K2ZnSiS4 (I-4)
functional: hybrid DFT (HSE06)
formation enthalpy: -1.12 eV atom⁻¹

rhombohedral Bi2Te3 (R-3m), no spin
functional: r2SCAN+rVV10
formation enthalpy: -0.27 eV atom⁻¹
experiment: Bi2Te3 (R-3m): formation enthalpy = -79.1 kJ/mol, or -0.164 eV per atom (at 298 K, by electromotive force measurements)

Li$_{3}$Co$_{2}$FeO$_{6}$ (C2/m)
functional: r2SCAN+U
average volume per atom: 8.1 Å³ per atom

KBaOsO$_{4}$ (I4mm)
functional: DFT (r2SCAN)
average volume per atom: 14.8 Å³ per atom